{"formula": "Tb2OsAl4Si2", "sg": "I4/mmm, tetragonal", "xc": "RPA on RPBE's orbitals, for r2SCAN's lowest face", "RPA surface energy [J/m2]": 1.11}
{"formula": "PuAu3", "sg": "Cmcm, orthorhombic", "xc": "r2SCAN meta-GGA", "formation energy per atom [eV/atom]": -0.5}
{"formula": "GaAl4Sb5", "sg": "Imm2, orthorhombic", "xc": "derived from HSE06, and from the study of doping limits (r2SCAN+rVV10, against HSE06's band edges)", "width of the Fermi-level window between the doping limits [eV]": 2.10}
{"formula": "La3AlO6", "sg": "Cmc21", "xc": "r2SCAN+rVV10", "formation energy per atom [eV/atom]": -3.7}
{"formula": "AlTaO4", "sg": "Cmmm", "xc": "derived from HSE06, and from the study of doping limits (r2SCAN, against HSE06's band edges)", "width of the Fermi-level window between the doping limits [eV]": 2.16}
{"formula": "Ba3MgSb2O9", "sg": "P6_3/mmc, hexagonal", "xc": "HSE06 hybrid DFT", "formation energy per atom [eV/atom]": -2.3}
{"formula": "UTi3Tc4", "sg": "Pmmm, orthorhombic", "xc": "r2SCAN meta-GGA", "formation energy per atom [eV/atom]": -0.5}
{"formula": "CoAl2", "sg": "Fm-3m", "case": "(111) surface, no spin", "xc": "r2SCAN meta-GGA", "electron work function [eV]": 4.3}
{"formula": "Zn2WO4 (010) surface", "sg": "C2/c, monoclinic", "xc": "r2SCAN+U", "VBM depth below vacuum [eV]": 6.1}
{"formula": "2H-tungsten(IV) sulfide", "sg": "P6_3/mmc, hexagonal", "xc": "r2SCAN meta-GGA", "volume per atom [Å³ per atom]": 19, "experimental value": "volume 17.68 Å³/atom (diffraction)"}
{"formula": "FeCo2", "sg": "P4/mmm", "xc": "r2SCAN meta-GGA", "calculated E_g [eV]": 0.0}
{"formula": "MgZr3O", "sg": "Cmcm", "xc": "DFT (PBEsol)", "volume per atom [Å³ per atom]": 18}